First-principles data

* C6H10O3 (P32, No. 145), at 8 gigapascals: optB88-vdW volume 6 Å³ per atom [experimental value: C6H10O3 (P32) at ambient pressure: volume 8.81 Å³/atom (180 K, diffraction)]
* TiCdMg2 (P4/mmm, No. 123): r2SCAN meta-GGA volume 20 Å³ per atom
* hexagonal Gd2O3, biaxially strained by +1% in the (10-10) plane: DFT (PBEsol) volume 14 Å³ per atom [experimental value: unstrained Gd2O3 (Ia-3): volume 15.70 Å³/atom (diffraction)]
* SnO (Cmce, No. 64), at 2 gigapascals: r2SCAN+D3(BJ) volume 17 Å³ per atom [experimental value: SnO (P4/nmm) at ambient pressure: volume 17.48 Å³/atom (diffraction)]
* YScGa2O6 (P-3, No. 147): DFT (PBEsol) volume 12 Å³ per atom
* Sc4BiTe3 (Pmmm, No. 47): MACE-MPA-0 (machine-learned potential) volume 26 Å³ per atom
* FePt6Ni (P4/mmm, No. 123): EAM (force field) volume 14 Å³ per atom
* Rh4CuAl5 (P4/mmm), +1.2% biaxial strain in the (001) plane: BLYP volume 14 Å³ per atom
* Hg2Mg5S4Se3 (R3m, No. 160): DFT (PBEsol) volume 25 Å³ per atom
* tetragonal perovskite SrSnO3, biaxially strained by -3% in the (001) plane: SevenNet-0 (machine-learned potential) volume 13 Å³ per atom [experimental value: unstrained SrSnO3 (Pnma): volume 13.07 Å³/atom (diffraction)]
* Ga2Se2Te (I41md), +1.5% biaxial strain in the (001) plane: SOGGA volume 28 Å³ per atom [experimental value: unstrained Ga2Se2Te (I41md): volume 28.26 Å³/atom (diffraction)]
* IrCu11 (C2/m): r2SCAN meta-GGA volume 12 Å³ per atom
* V5RhIn2 (P-4m2, No. 115): MACE-MPA-0 (machine-learned potential) volume 15 Å³ per atom
* ReO3-type WO3, at 10 gigapascals: DFT (PBEsol) volume 13 Å³ per atom [experimental value: WO3 (P21/c) at ambient pressure: volume 13.24 Å³/atom (diffraction)]
* Cr3Si (Pm-3n), +2% biaxial strain in the (001) plane: AM05 volume 11 Å³ per atom [experimental value: unstrained Cr3Si (Pm-3n): volume 11.81 Å³/atom (diffraction)]
* Co3Pt5 (Cmmm, No. 65), magnetic ordering: ferromagnetic: r2SCAN meta-GGA volume 14 Å³ per atom